DFT results

Task: estimate the HSE06 with spin-orbit coupling result for yttrium scandium aluminum garnet (Y3Sc2Al3O12) (space group No. 230) (at the r2SCAN geometry).
Answer: theoretical bandgap energy 6.11 eV
Experiment gives it a band gap of 6.0 eV (garnet, 298 K).

Q: What does vdW-DF2 give for rubidium iron molybdate (RbFeMo2O8) (space group No. 164)?
A: The E_f is -2.20 eV atom⁻¹.

Q: What does DD-r2SCANH with spin-orbit coupling give for KBiSe2 (space group No. 166) (r2SCAN+rVV10 optimized structure)?
A: The theoretical minimum vertical gap between the valence and conduction bands is 1.69 eV.
Measurements on KBiSe2 (alloy, Fm-3m) find a band gap of 0.84 eV (diffuse reflectance).

Q: What does HSEsol give for Nowotny–Juza LiCdP?
A: The cell volume per atom is 18.3 A^3/atom.